Simulation summary

## MgC2S2O6F6 (R-3)
a hybrid's calculation of manganese's light (HSE06 ΔSCF on r2SCAN+U's structure, scaled to measurement) results
Mn²⁺ photoluminescence (PL) energy: 2.012 eV

## Ba2CoSi2O7 (P-421m)
r2SCANh results
theoretical minimum direct band gap: 3.99 eV
D_calc: 4.57 g/cm3
decomposition energy (negative if stable): -17 meV per atom

## BiScS3 (R3c)
the study of doping limits (r2SCAN, against HSE06's band edges) results
upper limit of the Fermi level under n-type doping, measured down from the CBM: 0.85 eV
p-type dopability limit above the valence band edge: 0.28 eV

## NbSb2 (niobium diantimonide) (C2/m, #12)
DFT-HSE06 results
magnetization M: 0.00 Bohr magnetons per atom